Within r2SCAN, Ba2Zn (C2/m) is found to have a density of states within about 0.4 eV of the Fermi level of 0.935 states/eV per atom.
Al2BP3 (P3m1) (at 4.5 GPa) was studied in PET-OMat-S (machine-learned potential), where its volume equals 17.0 Å³ per atom.
Within PBEsol, BaCaY4O8 (F-43m) is found to have a hole mass (harmonic mean over directions) of 1.737 m_e, a shear modulus (Hill average) of 39.34 GPa, a Young's modulus (Hill average) of 106.0 GPa, a highest zone-centre vibration of the computed cell of 571.4 cm⁻¹, an energy of mixing from BaY2O4 and CaY2O4 in the Fd-3m structure of 9.900 meV/atom and a Poisson's ratio (Hill average) of 0.347.
PbSc2S4 (R-3m) was studied in sX-LDA, where its calculated band gap equals 1.38 eV.
AlB2-type MgB2 (P6/mmm) was studied in OFR2, where its density of states within about 0.4 eV of the Fermi level equals 0.225 states/eV per atom.
V5Pd (Cmmm) (at 1.5 GPa) was studied in r2SCAN, where its volume equals 13.3 Å³ per atom.
Within TM, CsLiZnO2 (P3m1) (remark: doubtful: the cell isn't fully relaxed) is found to have a volume of 14.7 Å³ per atom.
Measurements on GaSb (F-43m) find a highest zone-centre phonon of 226 cm⁻¹ (by Raman scattering, on a bulk sample). Within rev-vdW-DF2, zinc-blende gallium antimonide (+1.2% shear strain between [001] and [110]) (remark: without LO-TO splitting) is found to have a highest zone-center phonon of 213 cm⁻¹.
Ca2LaNbO6 (I4/m) was studied in HSE06, where its density equals 4.700 g/cm³, its mean distance to the nearest neighbour equals 2.115 Å, its lattice constant a equals 5.832 Å, its lattice constant c equals 8.476 Å and its mean distance from the Ca site to its 8 nearest neighbours equals 2.720 Å.
Within SCAN+rVV10, In2TiF6 (C2/m) is found to have a calculated smallest direct gap of 1.857 eV.
Ti2NiB2 (P4/mbm) was studied in HSE06, where its calculated band gap equals 0.00 eV.
Within HSE06, AlNi2In (P63/mmc) (remark: doubtful: it includes the strain energy of another functional's geometry) is found to have a formation energy of -0.41 eV per atom.
Within PET-OMAD-S (machine-learned potential), Au3InSnBi (R3) is found to have a bulk modulus of 84 GPa.
Within PBEsol, Li3NbSe2Te2 (Cmm2) is found to have a bulk modulus of 9 GPa.
Within r2SCAN+rVV10, Ba2Co2Zn (R-3m) is found to have a volume of 28.4 Å³ per atom.
ScInAl2N4 (R-3m) (-3.6% biaxial strain in the (0001) plane) was studied in B3LYP, where its calculated band gap equals 2.79 eV.
Within PBEsol, Cu2MgSiS4 (I-42m) is found to have a static dielectric constant of 9.1.
MgBeGe2As4 (I-4) (on the lattice of MgBeSi2As4) was studied in SevenNet-l3i5 (machine-learned potential) (remark: without LO-TO splitting), where its highest zone-center phonon equals 505 cm⁻¹.
Ti3VO6 (R3) was studied in r2SCAN, where its calculated band gap equals 0.00 eV.
Within HSE06, strontium peroxide (SrO2) (Pna2_1) is found to have a calculated band gap of 5.53 eV.
TaZrSi (I4/mmm) was studied in HSE06, where its volume equals 17.5 Å³ per atom.
CoFe2Cu2 (P2/m) was studied in PBEsol, where its density equals 8.903 g/cm³, its mean distance to the nearest neighbour equals 2.455 Å, its lattice constant a equals 4.405 Å, its lattice constant b equals 2.476 Å, its lattice constant c equals 10.34 Å and its β of the conventional cell equals 100.1 °.
Ba2Sc2Ag2SeS5 (Cm) was studied in PBEsol, where its calculated band gap equals 0.49 eV.
Within PBEsol, AuBiOTe (Cmme) (at 1.5 GPa) (remark: without LO-TO splitting) is found to have a highest zone-center phonon of 378 cm⁻¹.
Measurements on unstrained W2B (I4/mcm) find a volume of 12.26 Å³/atom (diffraction). ditungsten boride (W2B) (I4/mcm) (+3% uniaxial strain along [100]) was studied in HSE06, where its volume equals 12.3 Å³ per atom.
In the lab, unstrained GaN (P63mc) shows a volume of 11.52 Å³/atom (diffraction). Within r2SCAN+D4, NaCl-type gallium nitride (+4.5% biaxial strain in the (110) plane) is found to have a volume of 10.0 Å³ per atom.
Within WC, Sc3CoAl3Ge2 (P-62m) is found to have a volume of 16.5 Å³ per atom.
Within PBEsol, NaSr2AcTeSe3 (Pm) is found to have an electron effective mass of 0.43 electron masses.
MgScYAl (F-43m) was studied in PBEsol, where its density equals 3.464 g/cm³, its mean distance to the nearest neighbour equals 3.066 Å, its lattice constant a equals 7.081 Å and its mean distance from the Sc site to its 8 nearest neighbours equals 3.066 Å.
AgHg2InSe2S2 (Fmm2) was studied in r2SCAN+SOC, where its formation energy equals -0.41 eV per atom.
Within r2SCAN, RaIn2H6 (R3m) is found to have a density of 4.096 g/cm³, a mean distance to the nearest neighbour of 1.944 Å, a lattice constant a of 5.676 Å, a lattice constant c of 20.13 Å and a mean distance from the In site to its 3 nearest neighbours of 1.758 Å.
Within r2SCAN, orthorhombic zinc germanium nitride (-2% uniaxial strain along [100]) is found to have a static dielectric constant of 9.9.